Calculated properties

Calculations on orthorhombic zinc selenite (Pnma, #62) with LDA yield a cell volume per atom of 10.7 Å³ per atom. Experimentally, ZnSeO3 (Pbca) has a volume of 13.40 Å³/atom (diffraction).

Calculations on orthorhombic dicalcium stannide with GGA-PBE yield a cell volume per atom of 31.8 Å³ per atom.

Calculations on Ti9Se2 (Pbam) with GGA-PBEsol yield a cell volume per atom of 16.0 Å³ per atom.

With GGA-PBE, we obtain for monoclinic HfN6Nb2Ta2Zr (Cm, #8) a cell volume per atom of 11.1 Å³ per atom.

Calculations on zinc-blende Si0.5Ge0.5 with GFN1-xTB (tight binding) yield a cell volume per atom of 23.1 Å³ per atom.

With PET-MAD-S 1.6 (machine-learned potential), we obtain for orthorhombic cesium lead tribromide (Amm2, #38) a cell volume per atom of 40.7 Å³ per atom. Measurements on CsPbBr3 (Pnma) find a volume of 39.83 Å³/atom (diffraction).

With GGA-PBEsol, we obtain for trigonal CCdSSi (P3m1, #156) a cell volume per atom of 15.5 Å³ per atom.

Calculations on AlCu (P-6m2) with LDA yield a cell volume per atom of 12.8 Å³ per atom. Measurements on AlCu (C2/m) find a volume of 14.03 Å³/atom (diffraction).